LAK predicts that ScGdO3 in P3m1 has a total magnetic moment per atom of 1.4 μB per atom.
GGA-PBEsol gives V2Zr3N5 in Immm a total magnetic moment per atom of 0.2 μB per atom.
r²SCAN predicts that VTl5O4 in Pmn21 has a total magnetic moment per atom of 0.0 μB per atom.
AM05 predicts that Ni7Au in Fm-3m (remark: doubtful) has a total magnetic moment per atom of 0.5 μB per atom.
r²SCAN predicts that Mn2La2N3Cl3 in P-6m2 has a total magnetic moment per atom of 0.8 μB per atom.
PBE+U gives VNa3Rb2O4 in Ibam a total magnetic moment per atom of 0.2 μB per atom.
r²SCAN gives beta-Fe2PO5 in I41/amd (+1.6% uniaxial strain along [001], other dimensions held) a total magnetic moment per atom of 0.0 μB per atom.
LAK predicts that Ni2Cu3Co3 in Pmm2 (cell parameters taken from Co3Pd3Ni2) has a total magnetic moment per atom of 0.9 μB per atom.
Measurements on CrTe2 (P-3m1) find a saturation moment per atom of 0.7 μB (magnetisation). rev-vdW-DF2 gives CrTe2 in Pa-3 a total magnetic moment per atom of 0.8 μB per atom.
GGA-PBE predicts that MnTe in Fm-3m (+1.5% isotropic strain within the (111) plane) (remark: not the ground state) has a total magnetic moment per atom of 2.1 μB per atom.
Experiment gives Fe0.3333Co0.3333Ni0.3333 (alloy, Fm-3m) a saturation moment per atom of 1.7 μB (5 K, SQUID magnetometry). GGA-PBEsol predicts that NiCoFe in Imm2 has a total magnetic moment per atom of 1.6 μB per atom.
r²SCAN predicts that V3MnNa2O8 in R3c has a total magnetic moment per atom of 0.6 μB per atom.
Experimentally, Co (Fm-3m) has a saturation moment per atom of 1.74 μB (fcc, saturation magnetization). TPSS predicts that fcc Co has a total magnetic moment per atom of 1.7 μB per atom.
GGA-PBEsol predicts that layered perovskite MnK2F4 (-1% isotropic strain within the (001) plane) has a total magnetic moment per atom of 0.0 μB per atom.
r2SCAN+rVV10 predicts that Fe2PCl in P4mm (-1% uniaxial deformation along [110]) has a total magnetic moment per atom of 1.3 μB per atom.
GGA-PBEsol predicts that Zn4Mn3Ta in Cmmm (-0.75% isotropic strain within the (100) plane) has a total magnetic moment per atom of 1.0 μB per atom.
rSCAN gives CaTiCd4Sb4 in P2/m (+2.4% uniaxial strain along [010]) a total magnetic moment per atom of 0.2 μB per atom.
Measurements on unstrained Tm (P63/mmc) find a saturation moment per atom of 7.14 μB (extrapolated to 0 K). LDA gives hcp Tm (+3% (0001) biaxial strain, out-of-plane dimension fixed) a total magnetic moment per atom of 1.1 μB per atom.
Experimentally, Ni0.5Mn0.5Al (alloy, Pm-3m) has a saturation moment per atom of 0.385 μB (4 K, vibrating sample magnetometry). r²SCAN predicts that Al2NiMn in P4/mmm has a total magnetic moment per atom of 0.6 μB per atom.
GGA-PBE predicts that Ga6Co6Mg in P6/mmm has a total magnetic moment per atom of 0.2 μB per atom.
WC gives Ni4PdPtFe2 in Pmmm a total magnetic moment per atom of 1.2 μB per atom.
r²SCAN gives Fe2SbTe in P-6m2 (-1.6% uniaxial deformation along [0001]) a total magnetic moment per atom of 0.8 μB per atom.
LAK predicts that PtTaMn6N2 in P4/mmm has a total magnetic moment per atom of 1.8 μB per atom.
LDA predicts that Mn2AsBr in P3m1 (under 2 GPa pressure) (remark: doubtful: it relaxed to a cell whose proportions differ from the given one's by over 8%) has a total magnetic moment per atom of 0.0 μB per atom.
LDA predicts that Pt3CoFe3 in Cm has a total magnetic moment per atom of 1.5 μB per atom.
GGA-PBE gives Sr2MnO4 in I4/mmm (+1.6% biaxial strain in the (001) plane, other dimensions held) a total magnetic moment per atom of 0.0 μB per atom.
GGA-PBEsol gives NiCuFe6 in P4/mmm a total magnetic moment per atom of 2.0 μB per atom.
vdW-DF-cx predicts that HfMnO2Br2 in Cmm2 has a total magnetic moment per atom of 0.0 μB per atom.
r2SCAN+rVV10 predicts that VLi4CO6 in C2 has a total magnetic moment per atom of 0.1 μB per atom.
Measurements on PtFe (P4/mmm) find a net moment of 1.7 μB/atom. GGA-PBEsol gives PtFe in R-3m a total magnetic moment per atom of 1.6 μB per atom.
GGA-PBE predicts that Sn5MnTi5 in Immm has a total magnetic moment per atom of 0.1 μB per atom.
GGA-PBEsol predicts that Pd2CoMn in Pmmm (+2.4% (100) biaxial strain, out-of-plane dimension fixed) has a total magnetic moment per atom of 1.6 μB per atom.